Crystal & Symmetry & System & Theory & Atomic volume [Å³/atom] & experiment \\
\hline
Ho2CrAs2 & P3m1 & - & DFT-PBE & 21.6 & - \\
CuPt-type In0.5Al0.5P & - & +2.25% strain applied along the [11-20] axis & PET-OMat-S+D3(BJ) (machine-learned potential) & 23.0 & - \\
In2Ga3Sb5 & I-4m2 & +2.4% biaxial strain in the (001) plane & PET-OMat-S+D3(BJ) (machine-learned potential) & 31.8 & - \\
Cs2FBr & Fm-3m & - & DFT-r2SCAN & 33.8 & - \\
monoclinic Si7C & C2/m & biaxial ε_∥ = +1.5%, (001) plane & DFT-r2SCAN & 17.8 & - \\
cubic InAgO & F-43m & - & RPBE & 18.0 & - \\
monoclinic disodium carbonate & - & - & revPBE+D3 & 12.1 & volume 11.52 Å³/atom (diffraction) \\
monoclinic TaW7 & P2/m & -1.5% strain applied along the [001] axis & EAM (force field) & 16.0 & - \\